First-principles data

* TiGa3O6 in R3: PBEsol cell volume per atom 10.0 Å^3/atom
* Y6Tl2SiC in Fm-3m: PET-MAD-S 1.6 (machine-learned potential) formation energy from the elements -0.49 eV per atom
* Ga5As4Sb in R3m: SevenNet-0 (machine-learned potential) formation energy from the elements -0.29 eV per atom
* GaSb-I, neutral Ga-on-Sb antisite defect, 32-atom cell, Ga-rich growth conditions: LDA (remark: doubtful: it includes the strain energy of another functional's geometry) ΔE_f 1.21 eV
* Cd2SSe(110) surface in P4/mmm, slab thickness = 11.1 Å: LDA work function 5.41 eV
* LiAgNb2Te6 in C2/m: LDA density of states within about 0.4 eV of the Fermi energy 0.275 states/eV per atom
* FeCoB(110) surface in Fmmm, slab thickness = 7.1 Å: PBE net magnetic moment μ 1.06 μB/atom
* NaMnAs in P4/nmm, neutral As vacancy, periodic cell with 24 atoms: LDA (remark: doubtful) cell spin magnetic moment 0.006 Bohr magnetons, largest atomic spin magnetic moment 3.936 Bohr magnetons
* LaH2F in P6/mmm, O replacing H, doped with 12.5% oxygen: PBE+D3 (remark: doubtful) cell spin magnetic moment 0.110 Bohr magnetons, largest atomic spin magnetic moment 0.038 Bohr magnetons
* Ti2TaMoSi4 in Pmm2: r2SCAN unit cell dimension a 3.032 angstrom, unit-cell parameter b 8.117 angstrom, unit-cell parameter c 4.859 angstrom, density ρ 6.734 g/cm^3, ⟨d_NN⟩ 2.614 angstrom, mean bond length at the Mo site for 12-fold coordination 2.762 angstrom
* ThFe2CSi in Cmcm: MACE-MPA-0 (machine-learned potential) (remark: without LO-TO splitting) highest optical phonon frequency at Γ 687 1/cm
* Ni2GeSi in Pmc2_1: PBE frequency of the lowest Γ-point optical mode (negative values denote imaginary frequencies) 119.1 1/cm
* MgPbO3(11-20) surface in R3c, slab thickness = 5.4 Å: PBEsol ionisation energy 6.80 eV
* AuCuSn2(11-20) surface in P312, slab thickness = 11.0 Å: PBEsol surface energy σ 0.82 J/m^2
* LiAgF2 in P63/mmc: PET-MAD-S 1.6 (machine-learned potential) formation energy from the elements -2.17 eV per atom
* CdZn4S5(11-20) surface in R3m, slab thickness = 7.7 Å: Stillinger-Weber (force field) surface energy σ 1.11 J/m^2
* hcp Ru, neutral vacancy, 36-atom supercell, referenced to the pure elements: EAM (force field) ΔE_f 2.18 eV
* Bi2Se3, Cl substituting for Se (6-fold site) in a sheet, under +1% of biaxial strain in its plane, 8.33% Cl: SCAN (remark: doubtful: the moment doesn't fit the electron count, so bands are partly filled on this k-mesh) cell spin magnetic moment 0.556 Bohr magnetons, largest atomic spin magnetic moment 0.041 Bohr magnetons
* hexagonal GaP(10-10) surface, slab thickness = 6.6 Å: PBE ionisation energy 5.31 eV; vs measured: GaP (F-43m): ionisation energy = 6.01 eV
* Na3LiS4 in P3m1, N replacing S (site 4 of 8), doped with 12.5% nitrogen: PBEsol unit cell dimension a 4.285 angstrom, unit-cell parameter c 19.60 angstrom, average distance from the dopant atom to the nearest neighboring atom 1.673 angstrom, lattice volume change on a per-atom basis -4.399 %
* Zr10Sn7 in P-31m, Pb replacing Sn (6-fold site), 1 out of 14: PBEsol unit cell dimension a 8.592 angstrom, unit-cell parameter c 5.877 angstrom, average bond length at the dopant site (6 nearest neighbors) 2.826 angstrom, lattice volume change on a per-atom basis 0.332 %
* zircon-type HfSiO4: MACE-MPA-0 (machine-learned potential) cell volume per atom 11.0 Å^3/atom; vs measured: volume = 10.73 Å³/atom (diffraction)
* Ba2MnFeO6 in P4/mmm, F substituting for O (next to 2 Mn), 16.7% F: PBEsol unit-cell parameter c 7.820 angstrom, average bond length at the dopant site (2 nearest neighbors) 2.016 angstrom, lattice volume change on a per-atom basis 3.986 %
* RuSeTe in Pmn21, (100) surface, 9.8 Å film: LDA (remark: doubtful: it includes the strain energy of another functional's geometry) surface energy σ 1.48 J/m^2